DFT results

FeB-type HfSi (space group Pnma), Zr substituting for Hf, 1 in 16 / r2SCAN / lattice parameter a 6.875 Å / unit-cell edge length b 3.774 Å / c lattice constant 5.232 Å / average bond length at the dopant site (7 nearest neighbors) 2.757 Å / ΔV_atom/V_atom 0.269 %
NbW₂Mo₂ (space group C2/m, #12) / MACE-MPA-0 (machine-learned potential) / bulk modulus K 313 GPa
zinc-blende Si₀.₅Ge₀.₅ (space group F-43m, #216), Ga_Si defect, 3.7% Ga / LDA / calculated widest DOS gap near the Fermi level E_F 0.414 eV / calculated ε(lowest unoccupied) − ε(highest occupied) 0.000 eV [experimental value: Si0.5Ge0.5 (alloy, amorphous): optical gap = 1.45 eV (film, hydrogenated a-Si,Ge:H, about 50 at.% Ge, glow discharge, Tauc plot)]
LaNiBN (space group P4/nmm), (100) surface, 7.4 Å film / LDA / work function Φ 3.2 eV
ordered Sn₀.₇₅Si₁.₂₅C (space group Pm, #6) / rSCAN / N(E) within ~0.4 eV of E_F 0.240 states/eV per atom
ordered Si₁.₅Ge₀.₅C (space group Imm2, #44) / PBEsol / V/N 13 Å³ per atom
zinc tin antimonide(110) (space group I-42d, #122), 9.0 Å film / HSE06 / ionization energy 4.9 eV
HfPtS₄ (space group P2/m, #10), 2D sheet, 1 layer / PBEsol (remark: doubtful: the cell's symmetry or starting geometry may have kept it from a lower structure) / E_vac − E_CBM 5.3 eV
orthorhombic GeS (space group Pnma), sheet, 4 layers / rev-vdW-DF2 / ionization energy 5.1 eV [experimental value: GeS (orthorhombic layered, Pnma): ionisation energy = 5.74 eV (XPS)]
ordered In₀.₅Al₀.₅Sb(11-20) (space group R3m, #160), 6.7 Å film / PBEsol / ionization energy 4.7 eV
boron monoarsenide (space group Fmm2, #42), 2D sheet, 1 layer / HSE06 / ionization energy 5.2 eV
ordered Sc₀.₅Al₀.₅N (space group Cm, #8) / PBEsol / directionally averaged hole effective mass (harmonic mean) 0.483 mₑ